Calculated properties

HSEsol predicts that Cs2HfF6 (P-3m1) has a lattice parameter a of 6.337 Å and a unit-cell parameter c of 4.974 Å. In the lab, it shows a = 6.39, c = 5 Å (diffraction).
HSE06+D3 predicts that FeSi-type OsSi has a lattice parameter a of 4.683 Å. As measured, OsSi (P213) has a = 4.728 Å (powder).
vdW-DF2 gives AuI (P4_2/ncm, tetragonal) (remark: it relaxed far from the starting structure) a lattice parameter a of 5.088 Å and a unit-cell parameter c of 12.412 Å. Experimentally, it has a = 4.35, c = 13.73 Å (diffraction).
DFT (LDA) gives ThS (Fm-3m) a lattice parameter a of 5.627 Å. As measured, it has a = 5.69 Å (B1).
DFT (r2SCAN) gives Ru2TiSi (Fm-3m) a lattice parameter a of 5.960 Å. Measurements on Ru2TiSi (Fm-3m) find a = 5.96 Å (L2_1, powder, XRD Rietveld refinement).
DFT (r2SCAN) predicts that α-TiAu has a lattice parameter a of 3.327 Å and a unit-cell parameter c of 6.083 Å. As measured, it has a = 3.335, c = 6.028 Å.
vdW-DF2 predicts that rutile-type MgH2 has a lattice parameter a of 4.544 Å and a unit-cell parameter c of 3.003 Å. In the lab, it shows a = 4.517, c = 3.021 Å (rutile, 298 K).
DFT (PBEsol) gives Pd(IO3)2 (Pbca, orthorhombic) a lattice parameter a of 5.696 Å, a lattice parameter b of 6.009 Å and a unit-cell parameter c of 15.157 Å. When it is measured, a = 5.839, b = 6.037, c = 15.071 Å (293 K, diffraction, on the paper's own axes).
r²SCAN+D4 gives bcc Fe a lattice parameter a of 2.860 Å. As measured, it has a = 2.87 Å (298 K).
MS2 predicts that 1T-TiTe2 (P-3m1) has a lattice parameter a of 3.732 Å and a unit-cell parameter c of 6.626 Å. When TiTe2 (P-3m1) is measured, a = 3.766 Å (CdI2 type).
DFT (PBEsol) gives Y2Mo4O15 (P2_1/c, monoclinic) a lattice parameter a of 6.768 Å, a lattice parameter b of 9.587 Å, a unit-cell parameter c of 10.599 Å and a crystallographic angle β of 105.11 degrees. Experiment gives Y2Mo4O15 (P21/c) a = 6.811, b = 9.583, c = 10.512 Å (monoclinic, single crystal, 293 K, single-crystal X-ray diffraction, on the paper's own axes).
SCAN predicts that CuInTe2 (I-42d) has a lattice parameter a of 6.209 Å and a unit-cell parameter c of 12.382 Å. In experiments on CuInTe2 (I-42d), a = 6.179, c = 12.365 Å (chalcopyrite, 298 K).
revPBE predicts that AuCu3-type LuPd3 has a lattice parameter a of 4.119 Å. As measured, it has a = 4.029 Å (diffraction).
hybrid DFT (HSE06) predicts that Ag2PdO2 (Immm, orthorhombic) has a lattice parameter a of 3.022 Å, a lattice parameter b of 4.504 Å and a unit-cell parameter c of 10.264 Å. When Ag2PdO2 (Immm) is measured, a = 3.008 Å (X-ray powder diffraction, on the paper's own axes).
B3LYP gives α-Ca a lattice parameter a of 5.580 Å. Experiment gives it a = 5.588 Å (α, cF4, 298 K).
vdW-DF-cx predicts that cotunnite-type SnCl2 has a lattice parameter a of 7.652 Å, a lattice parameter b of 4.351 Å and a unit-cell parameter c of 9.149 Å. As measured, SnCl2 (Pnma) has a = 7.793, b = 4.43, c = 9.207 Å (diffraction, on the paper's own axes).